SrGe₂P₂ (R3̄m), ultrathin sheet, number of layers: 1 by rev-vdW-DF2 → electron affinity χ 3.93 eV
Pb2CdSeTe2 (C2/m), (110) surface, 12.5 Å film by WC → calculated band gap Eg 1.01 eV
AgCu7 (P2/m), Au substituting for Cu (site 5 of 5), 1 in 28 by LDA → mean density of states in a window of roughly ±0.4 eV centred on EF 0.279 states/eV per atom
rubidium manganese oxide RbMnO₄ (Pnma) by r2SCAN → calculated Eg^dir 2.350 eV
zinc molybdenum oxide Zn₃Mo₂O₉ (P2₁/m), Cd on the Mo site (Cd_{Mo}) (site 2 of 2), 1/4 substitution by r2SCAN → total spin moment per cell 4 μ_B, largest on-site spin moment 0.866 μ_B
LiSr₄B₃N₆ (Im3̄m), neutral B vacancy (V_{B}), 28-atom host supercell, chemical potentials taken from the elemental phases by PBEsol → defect formation energy 4.47 eV
(110)-oriented MgHN surface (Ama2), 7.0 Å thick film by r2SCAN → γ_surf 1.09 J/m2
strontium platinum hydride SrPtH₄ (Immm), (001) surface plane, 7.0 Å thick film by HSE06 → γ_surf 0.22 J/m2
magnesium nickel silicide MgNiSi (P4/nmm), (100) surface plane, 3.8 Å thick film by r2SCAN (remark: doubtful) → work function 4.27 eV
calcium gallium oxide Ca₃GaO (Pm3̄m), In on the Ga site (In_{Ga}), 1/8 substitution by LDA (remark: doubtful: it includes the strain energy of another functional's geometry) → substitutional energy -0.25 eV
Y-Ru-Ir compound Y₅RuIr₄ (P4/mmm), (110) surface plane, 9.6 Å thick film by PBEsol → calculated band gap Eg 0.00 eV
Mn-Ru compound MnRu₅ (Amm2) by MS-PBEl → mean density of states in a window of roughly ±0.4 eV centred on EF 0.865 states/eV per atom
theta-Al2Cu (I4/mcm), Ir substituting for Cu, 12.5% Ir by PBEsol → mean density of states in a window of roughly ±0.4 eV centred on EF 0.354 states/eV per atom
CdHg₂SeTe₂ (I4̄m2), Al on the Cd site (Al_{Cd}), 1/5 substitution by LDA (remark: doubtful: it includes the strain energy of another functional's geometry) → substitutional energy 0.01 eV
In₄Ga₂Te₃Se₃ (Cm), ultrathin sheet, number of layers: 1 by r2SCAN+rVV10 → formation energy -0.45 eV/atom
La-Hf-Rh compound LaHfRh₂ (P4/mmm), (110) surface plane, 6.9 Å thick film by HSEsol → mean density of states in a window of roughly ±0.2 eV centred on EF 0.608 states/eV per atom
TiFe2Co5 (I4/mmm), (100) surface, 3.9 Å film by PBEsol (remark: doubtful) → work function 4.63 eV
Ga₅AlAs₂Sb₄ (Pm) by HSE06 → calculated widest band gap in the vicinity of the Fermi level 0.632 eV, calculated E_gap (HOMO-LUMO) 0.632 eV
Y-Sc-Pd-Zn compound YSc₂Pd₄Zn (R3̄m) by PET-OMAD-S (machine-learned potential) → bulk elastic modulus 96 GPa
strontium palladium gold arsenide SrPdAuAs₂ (P4/nmm), (100) surface plane, 8.9 Å thick film by vdW-DF3-opt1 → mean density of states in a window of roughly ±0.2 eV centred on EF 0.413 states/eV per atom
Lu2O2S (P-3m1) by r2SCAN+rVV10 → calculated widest band gap in the vicinity of the Fermi level 3.446 eV, calculated E_gap (HOMO-LUMO) 3.446 eV [expt.: band gap = 4.48 eV (powder, diffuse reflectance)]
zirconium aluminum carbide Zr₂AlC (R3̄m), neutral Al vacancy (V_{Al}), 28-atom host supercell, chemical potentials taken from the elemental phases by PET-OMAD-S (machine-learned potential) → defect formation energy 1.97 eV
Ni-Ag-In compound NiAgIn₂ (Imm2), (100) surface plane, 8.8 Å thick film by TM → mean density of states in a window of roughly ±0.2 eV centred on EF 0.458 states/eV per atom
Ru3Pt5 (P4/mmm), (110) surface, 7.7 Å film by r2SCAN → work function 5.44 eV